Simulation summary

formula, symmetry, system, method, remark, result, experimental value
CsK2I3, P-3m1, -, LDA, -, calculated minimum direct band gap 3.902 eV, -
ZnMoN2, P6_3/mmc, under biaxial strain of -0.5% in the (0001) plane, HSE06, -, calculated minimum direct band gap 2.380 eV, -
chalcopyrite AIS, -, -, GW (G0W0 from r²SCAN), -, calculated minimum direct band gap 1.377 eV, "band gap = 1.87 eV (chalcopyrite, 300 K)"
GaN, P42/mnm, -, PBEsol, -, calculated minimum direct band gap 1.880 eV, "GaN (hexagonal, P63mc): band gap = 3.44 eV (298 K)"
PbZn3Te4, R3m, on the lattice of HgZn3Te4, PBE0-1/3, -, calculated minimum direct band gap 2.641 eV, -
PbCdSn2Se4, C2/m, under biaxial strain of +1.5% in the (010) plane, HSE06, -, calculated minimum direct band gap 1.018 eV; strain energy 3.090 meV atom⁻¹; mean in-plane stress σ∥ (positive = tensile) 1.180 GPa, -
h-boron nitride, -, "ε_[1-100] = +1.5%, uniaxial", QSGW, -, calculated minimum direct band gap 7.327 eV, "BN (hexagonal (h-BN), P63/mmc): smallest direct gap = 6.45 eV (film, doped, 300 K, photocurrent excitation spectroscopy)"
ordered Mg0.2Cd0.2Zn0.6Se, R3m, -, HSE06, -, calculated minimum direct band gap 2.119 eV, -
delafossite silver aluminum oxide, R-3m, "+2.4% (10-10) biaxial strain, out-of-plane dimension fixed", HSE06, -, calculated minimum direct band gap 4.034 eV; strain energy 17.25 meV atom⁻¹; mean in-plane stress σ∥ (positive = tensile) 9.780 GPa, -
chalcopyrite MgSiP2, I-42d, at 0.5 GPa, HSE06, -, calculated minimum direct band gap 1.992 eV, "MgSiP2 (chalcopyrite, I-42d) at ambient pressure: band gap = 2.34 eV (UV-vis-NIR transmittance)"
GaB2P3, P3m1, -0.8% biaxial strain in the (0001) plane, HSE06, -, calculated minimum direct band gap 2.123 eV; strain energy 1.865 meV atom⁻¹; mean in-plane stress σ∥ (positive = tensile) -2.564 GPa, -
half-Heusler NbIrGe, F-43m, "ε_[111] = +3%, uniaxial", HSE06, -, calculated minimum direct band gap 1.844 eV, -
KLaHgBr6, P312, external pressure of 1 GPa, HSEsol, -, calculated minimum direct band gap 3.401 eV, -
ordered AgAlS0.5Te0.5Se, C2, under biaxial strain of +0.5% in the (001) plane, B1WC, -, calculated minimum direct band gap 2.195 eV, -
Na2SrPbI6, R3, -, SCAN, -, calculated minimum direct band gap 3.690 eV, -
Na2ThP2, P-3m1, -, RS-DDH, -, calculated minimum direct band gap 2.331 eV, -
Ga2Al2As3Sb, C2, -2% biaxial strain in the (001) plane, HSE06, -, calculated minimum direct band gap 1.505 eV; strain energy 8.273 meV atom⁻¹; mean in-plane stress σ∥ (positive = tensile) -2.767 GPa, -
ordered Mg0.5Zn0.5O, Cmmm, "+1.5% (001) biaxial strain, out-of-plane dimension fixed", HSE06, -, calculated minimum direct band gap 3.715 eV, "Mg0.5Zn0.5O (alloy, P63mc): band gap = 4.5 eV (film)"
SrLaNaSSe2, Cmcm, -, HISS+SOC, -, calculated minimum direct band gap 3.181 eV, -
SrGaAs, P3m1, in the SrGaSb lattice, TPSSh, -, calculated minimum direct band gap 1.187 eV, -
Zn4SSeTe2, Cm, -3% uniaxial strain along [010], r²SCAN, -, calculated minimum direct band gap 0.732 eV, -
CsNaPdH2, I4mm, -, HSE06, -, calculated minimum direct band gap 1.614 eV, -
ordered GaSe0.5S0.5, R3m, -, r²SCAN+rVV10, -, calculated minimum direct band gap 1.771 eV, -
Mg2ScAl3O8, Cm, -, HSE06, -, calculated minimum direct band gap 5.361 eV; directional harmonic mean hole mass ⟨1/mh*⟩⁻¹ 1.498 m0, -
Li2SiS3, Cmc2_1, external pressure of 8 GPa, evGW0@PBEsol, -, calculated minimum direct band gap 5.097 eV, -
Ca2HgI4, R-3m, -, vdW-DF2, -, calculated minimum direct band gap 3.504 eV, -
SnHfSi2O8, P2/m, -, HSE06, -, calculated minimum direct band gap 3.846 eV, -
Cs2AgAuTiS4, C222, external pressure of 1.5 GPa, HSE06, -, calculated minimum direct band gap 2.802 eV, -
BeZnS2, P3m1, "ε_[1-100] = -2%, uniaxial", WC, -, calculated minimum direct band gap 3.030 eV, -
CdPbSeTe, P3m1, external pressure of 1.5 GPa, HSEsol, doubtful: the gap is so narrow that the bands may be crossed or inverted, calculated minimum direct band gap 0.198 eV, -
ZnGa4P4S, R3m, -, RS-DDH, -, calculated minimum direct band gap 2.322 eV, -
KNbO3, P4mm, -, LDA, -, calculated minimum direct band gap 2.423 eV, -